First-principles data

Calculations on NiPt2Ti3Ge3 [I-4m2] (+1.2% (001) biaxial strain) with r2SCAN yield an energy relative to the unstrained structure of 2.940 meV atom⁻¹ and a mean in-plane normal stress in the tension-positive convention of 2.451 GPa.
Calculations on ordered FeSn0.25Si0.75 [R3] with PET-OMat-S (machine-learned potential) yield an isotropic shear modulus μ (Hill approximation) of 87.35 GPa, a VRH-averaged elastic modulus E of 219.6 GPa, an elastic stiffness coefficient c11 of 273.4 GPa, an elastic stiffness coefficient c12 of 96.48 GPa, an elastic stiffness coefficient c13 of 87.64 GPa and an elastic stiffness coefficient c33 of 267.2 GPa.
With LDA, we obtain for TiHfSrBaO6 [P4/nmm] (remark: doubtful) a harmonic mean of the directional hole effective masses of 1.215 m0.
With PBE, we obtain for ordered Sc0.5Al0.5N [C2/m] a computed E_g^dir of 1.709 eV.
With PBE+D3(BJ), we obtain for SnZrS2Se2 [P3m1] a cell parameter a of 3.719 Å, a length of lattice vector c of 11.80 Å, a ρ_calc of 5.075 g/cc, an avg. NN distance r_NN of 2.619 Å, a distance from tin to the closest atom in its first coordination shell of 2.602 Å and a longest Sn bond length in the first coordination shell of 2.692 Å.
Calculations on NbTaY6O14 [C2/m] (+0.75% (010) biaxial strain) with r2SCAN yield a harmonic mean of the directional hole effective masses of 1.750 m0.
With PBE, we obtain for ordered AlAs0.25P0.75 [P-43m] (-0.75% (111) biaxial strain) (remark: without LO-TO splitting) a maximum zone-center phonon frequency (no LO-TO splitting) of 422 1/cm.
With PET-OMat-S+D3(BJ) (machine-learned potential), we obtain for Lu2PCl2Br [P2/m] (remark: without LO-TO splitting) a maximum zone-center phonon frequency (no LO-TO splitting) of 378 1/cm.
Calculations on Fe2LaCeGe2 [P4mm] with PBEsol yield a ΔH_f of -0.55 eV/atom.
Calculations on CaCo2O4 [Pnma] with r2SCAN yield a magnetic moment of 0.00 μB/atom.
Calculations on Al6PAs2Sb3 [P3m1] (+0.75% (0001) biaxial strain) with PBEsol yield a harmonic mean of the directional hole effective masses of 0.248 m0, an energy relative to the unstrained structure of 1.145 meV atom⁻¹ and a mean in-plane normal stress in the tension-positive convention of 0.975 GPa.
Experiment gives Sb2Se3 (Pnma) a volume of 26.92 Å³/atom (diffraction). With rev-vdW-DF2, we obtain for orthorhombic Sb2Se3 [Pnma] a cell volume per atom of 27.4 Å³/atom.
Calculations on MoAl5 [P6322] (+2% uniaxial strain along [0001]) with PET-OMat-S (machine-learned potential) yield an energy relative to the unstrained structure of 4.669 meV atom⁻¹ and an applied uniaxial stress (σ > 0 for tension) of 4.991 GPa.
Calculations on a nanosheet of PtSnS2Se2 (+0.8% in-plane biaxial strain) with PBE yield an avg. NN distance r_NN of 2.499 Å, a thickness t measured between outermost atomic centres of 3.099 Å, a distance from tin to the closest atom in its first coordination shell of 2.604 Å and a longest Sn bond length in the first coordination shell of 2.715 Å.
Calculations on Ba2WVO6 [Fm-3m] with PBE+U yield a magnetic moment of 0.00 μB/atom.
With LDA, we obtain for Bi2Na [Fd-3m] a ΔH_f of -0.13 eV/atom.